Within r2SCAN+rVV10, SrZnAs2 (strontium zinc arsenide) (Imm2, #44) is found to have a density of 5.54 g/cm³, an energy above competing phases of 15 meV/atom, a cohesive energy of 3.28 eV/atom and a states at Fermi level of 0.03 per eV per atom.

When AlTiNi2 (Fm-3m) is measured, the density is 6.38 g/cm³ (DO3). β′-AlTiNi2 was studied in r2SCAN, where its density equals 6.39 g/cm³, its energy above competing phases equals -53 meV/atom, its cohesive energy equals 5.03 eV/atom and its states at Fermi level equals 0.83 per eV per atom.

As measured, K0.5Na0.5Cl (alloy, Fm-3m) has a density of 2.0368 g/cm³ (directly measured bulk density, includes Schottky defects). Within r2SCAN+rVV10, ordered K0.5Na0.5Cl (I4_1/amd, #141) is found to have a density of 2.10 g/cm³, an energy above competing phases of 33 meV/atom and a cohesive energy of 3.35 eV/atom.

Within r2SCAN+rVV10, CsICl (I4/mmm, #139) is found to have a density of 3.74 g/cm³ and a cohesive energy of 2.73 eV/atom.

NbCuBr3Cl3 (R3, #146) was studied in r2SCAN+D4, where its density equals 3.79 g/cm³.

Within r2SCAN, RbCdN3O6 (R3, #146) is found to have a density of 3.62 g/cm³, an energy above competing phases of 98 meV/atom and a cohesive energy of 3.73 eV/atom.

FeOsP8 (iron osmium phosphide) (C2, #5) was studied in r2SCAN, where its density equals 5.50 g/cm³, its energy above competing phases equals 44 meV/atom and its cohesive energy equals 4.35 eV/atom.

YAl2Si2 (yttrium aluminum silicide) (P-3m1, #164) was studied in r2SCAN+rVV10, where its density equals 3.32 g/cm³, its energy above competing phases equals -6 meV/atom, its cohesive energy equals 4.71 eV/atom and its states at Fermi level equals 0.31 per eV per atom.

Within r2SCAN+rVV10, CsAu3S2 (cesium gold sulfide) (P-3m1, #164) is found to have a density of 7.84 g/cm³, an energy above competing phases of -30 meV/atom and a cohesive energy of 3.58 eV/atom.

ordered Ta0.5Nb0.5Se3 (P2_1/m, #11) was studied in r2SCAN+rVV10, where its density equals 7.11 g/cm³, its energy above competing phases equals 0 meV/atom, its cohesive energy equals 4.70 eV/atom and its states at Fermi level equals 0.19 per eV per atom.

Within r2SCAN, CaFeN2 (I-42d) is found to have a density of 4.16 g/cm³, an energy above competing phases of 116 meV/atom, a cohesive energy of 4.63 eV/atom and a states at Fermi level of 0.31 per eV per atom.

BaAu2S4O16 (C2/m, #12) was studied in r2SCAN+rVV10, where its density equals 4.26 g/cm³, its energy above competing phases equals -31 meV/atom and its cohesive energy equals 4.34 eV/atom.

Experiment gives GeO2 (phase not stated) a cohesive energy of 5.01 eV per atom (heats of formation). Experiment gives GeO2 (α) a density of 6.239 g/cm³. germanium oxide (P-3m1, #164) was studied in r2SCAN+rVV10, where its density equals 5.38 g/cm³ and its cohesive energy equals 4.96 eV/atom.

As measured, MgS (Fm-3m) has a cohesive energy of 4.04 eV per atom (with the zero-point energy taken out). As measured, MgS (cubic, Fm-3m) has a density of 2.68 g/cm³ (theoretical density). Within r2SCAN+rVV10, magnesium sulphide (F-43m, #216) is found to have a density of 2.08 g/cm³, an energy above competing phases of 58 meV/atom and a cohesive energy of 4.09 eV/atom.

the Li-Zr-Rh-Pt compound LiZrRhPt (F-43m, #216) was studied in r2SCAN, where its density equals 10.53 g/cm³, its cohesive energy equals 5.42 eV/atom and its states at Fermi level equals 0.35 per eV per atom.

Within r2SCAN+rVV10, cesium platinide (P4/nmm, #129) is found to have a density of 6.50 g/cm³ and a cohesive energy of 2.63 eV/atom.

In the lab, Pb2MgWO6 (C2221) shows a density of 9190 kg/m³. lead magnesium tungstate (R3, #146) was studied in r2SCAN, where its density equals 9.33 g/cm³, its energy above competing phases equals 6 meV/atom and its cohesive energy equals 5.33 eV/atom.

Within PBE, TaO2I2 (I4/mmm, #139) is found to have a density of 5.33 g/cm³, an energy above competing phases of 177 meV/atom, a cohesive energy of 4.93 eV/atom and a states at Fermi level of 0.96 per eV per atom.

Hg2InNbF6 (mercury indium niobium fluoride) (P3, #143) was studied in r2SCAN+rVV10, where its density equals 6.69 g/cm³, its energy above competing phases equals 45 meV/atom, its cohesive energy equals 4.00 eV/atom and its states at Fermi level equals 0.07 per eV per atom.

Experimentally, KPO3 (phase not stated) has a density of 2.393 g/cm³. potassium metaphosphate (P2_1/c, #14) was studied in r2SCAN, where its density equals 2.61 g/cm³, its energy above competing phases equals -75 meV/atom and its cohesive energy equals 5.00 eV/atom.

In the lab, ThGeTe (tetragonal) shows a density of 8.97 g/cm³ (powder, X-ray density). ThGeTe (P4/nmm) was studied in r2SCAN+rVV10, where its density equals 8.79 g/cm³, its energy above competing phases equals 37 meV/atom, its cohesive energy equals 5.42 eV/atom and its states at Fermi level equals 0.18 per eV per atom.

Within r2SCAN, B2 ZnYb is found to have a density of 8.87 g/cm³, an energy above competing phases of -57 meV/atom, a cohesive energy of 2.14 eV/atom and a states at Fermi level of 0.89 per eV per atom.

ordered BiIn0.5Al0.5Se3 (R3m, #160) was studied in r2SCAN+rVV10, where its density equals 6.58 g/cm³, its energy above competing phases equals 59 meV/atom and its cohesive energy equals 3.35 eV/atom.

In the lab, CaSO4·2H2O (C2/c) shows a density of 2.3 g/cm³ (selenite (gypsum), 290 K). Within r2SCAN, gypsum (CaSO4·2H2O) is found to have a density of 2.34 g/cm³, an energy above competing phases of 3 meV/atom and a cohesive energy of 4.33 eV/atom.